| Compound | Symmetry | System | Method | Remark | Result | experiment |
|---|---|---|---|---|---|---|
| TiNb₂Al₉ | Fmmm, No. 69 | at 2.5 GPa | r²SCAN | - | density of states within about 0.4 eV of the Fermi level 0.262 states/eV per atom | - |
| strontium orthogermanate | P2₁/m, No. 11 | at 4 GPa | evGW0@r²SCAN | - | calculated smallest direct gap 6.484 eV | - |
| AgPdAu₆ | I4/mmm, No. 139 | - | GGA-PBEsol | - | bulk modulus 172 GPa | - |
| YSH | P-6m2, No. 187 | biaxial ε∥ = -1.6%, (11-20) plane | DD-r²SCANH | - | calculated smallest direct gap 3.164 eV | - |
| mercury telluride | F-43m, No. 216 | uniaxial [110] strain of -1% | r²SCAN | - | volume 35.5 Å³ per atom | unstrained HgTe (F-43m): volume = 33.70 Å³/atom (diffraction) |
| tin telluride | Pnma, No. 62 | - | GGA-PBEsol | - | volume 30.1 Å³ per atom | SnTe (Fm-3m): volume = 31.45 Å³/atom (diffraction) |
| K₂Li₂SnTe₄ | Fmm2, No. 42 | biaxial ε∥ = +2.4%, (001) plane | r²SCAN | - | lowest optical phonon at the zone centre (negative if imaginary) 48.83 cm⁻¹; mean electronic relative permittivity 5.556; long-wavelength refractive index (mean over directions) 2.357 | - |
| ordered Sr₀.₂₅Ca₀.₇₅Te₀.₅S₀.₅ | Cmmm, No. 65 | +1.5% biaxial strain parallel to (001), zero out-of-plane strain | GGA-PBEsol | without LO-TO splitting | highest zone-center phonon 255 cm⁻¹ | - |
| SrAuZnSi₂ | F222, No. 22 | - | r²SCAN+rVV10+SOC | - | density of states within about 0.4 eV of the Fermi level 0.223 states/eV per atom | - |
| SrPd₂P₂ | P4/mmm, No. 123 | - | PET-OMat-S (machine-learned potential) | without LO-TO splitting | highest zone-center phonon 313 cm⁻¹ | - |
| Cs3H2F | Immm | +1.5% biaxial strain in the (001) plane, other dimensions held | SevenNet-l3i5 (machine-learned potential) | - | energy relative to the unstrained cell 0.551 meV/atom; mean in-plane stress, positive in tension 0.171 GPa | - |
| V₃Cu₄ | P6/mmm, No. 191 | - | HSE | - | volume 12.7 Å³ per atom | - |
| Ga₂Al₂Bi₃Sb | C2, No. 5 | - | GGA-PBEsol | - | shear modulus (Hill average) 23.44 GPa; Young's modulus (Hill average) 59.87 GPa; highest zone-centre vibration of the computed cell 293.3 cm⁻¹; energy of mixing from GaAlBi2 and GaAlSb2 in the I-42d structure 3.190 meV/atom; Poisson's ratio (Hill average) 0.277; longitudinal speed of sound in a polycrystal 3.476 km/s | - |
| LiMn₃S₄F₂ | P-3m1, No. 164 | uniaxial [11-20] strain of +1% | PBEsol+DMFT | - | largest lasting moment of a d shell in the paramagnet 4.640 μB; largest instantaneous moment of a d shell 4.678 μB | - |
| ordered Ga₀.₂₅Al₀.₇₅As₀.₅P₀.₂₅Sb₀.₂₅ | Pm, No. 6 | - | HSE | - | volume 23.8 Å³ per atom | - |
| Mg₂Sc₆N | Fm-3m, No. 225 | - | HSE | - | bulk modulus 65 GPa | - |